- HfFe3Co4 (space group Im-3m, cubic): r2SCAN meta-GGA bulk modulus 184 GPa
- Ca3CSe (space group Cm, monoclinic): r2SCAN meta-GGA formation energy -0.94 eV/atom
- Pd2TiO4 (space group P2/m, monoclinic): HSE06 hybrid DFT calculated band gap 1.10 eV
- Ag2Cu3O6 (space group P-1, triclinic): HSE06 hybrid DFT volume 12.5 Å³/atom
- ZrMoN2 (space group P63/mmc): r2SCAN meta-GGA magnetic moment 0.00 μB/atom
- TaNb3Mn8AlSn3 (space group Pm-3m, cubic): r2SCAN meta-GGA bulk modulus 119 GPa
- Fr3KPt2BiSb3 (space group Pmn21): G0W0 with spin-orbit coupling calculated band gap 1.14 eV
- (C6H16O3N2)Cl2·H2O (space group P1, triclinic): r2SCAN+rVV10 volume 8.8 Å³/atom [measured: volume = 9.15 Å³/atom (100 K, diffraction)]
- MgZn2P2 (space group P-3m1, trigonal): LAK volume 17.7 Å³/atom
- aluminum niobate (space group Pbcn, orthorhombic): r2SCAN meta-GGA magnetic moment 0.00 μB/atom
- Co2GeAs (space group P-6m2, hexagonal): r2SCAN meta-GGA formation energy 0.08 eV/atom
- Y2ZrGeSe6 (space group P2/c, monoclinic): HSE06+D3 formation energy -1.58 eV/atom
- Ca2La4Ni3N6 (space group Immm): r2SCAN meta-GGA (remark: the magnetic order is undecided) lead of parallel spins over the best other order -2 meV per magnetic atom
- Sc3BeC2H2F (space group P63mc, hexagonal): HSE06 hybrid DFT calculated band gap 0.83 eV
- W3O5 (space group P-1, triclinic): r2SCAN meta-GGA density 10.45 g/cm³, energy above competing phases 125 meV/atom, cohesive energy 6.61 eV/atom, states at Fermi level 0.18 per eV per atom
- Pa2Sn4O9 (space group C2/m, monoclinic): HSE06 hybrid DFT calculated least direct gap 2.03 eV
- LaBiZnO4 (space group P21/m, monoclinic): r2SCAN+rVV10 formation energy -2.17 eV/atom
- Sr3MnAsF5 (space group P4/nmm, tetragonal): r2SCAN+U formation energy -3.42 eV/atom
- Pt2TeSe4 (space group Fd-3m): r2SCAN+rVV10 formation energy -0.08 eV/atom
- MoS (space group Pm): r2SCAN+rVV10 volume 17.2 Å³/atom
- Ni2Rh2Zn (space group I4/mmm, tetragonal): r2SCAN meta-GGA shear modulus 65 GPa, Young's modulus 177 GPa
- MgNb2Si (space group Fmm2, orthorhombic): r2SCAN meta-GGA volume 17.9 Å³/atom
- Co8AlSi4 (space group R-3m, rhombohedral), (11-20) surface: r2SCAN meta-GGA surface energy 1.89 J/m2
- InVO3 (space group Cc, monoclinic): r2SCAN+U shear modulus 74 GPa, Young's modulus 198 GPa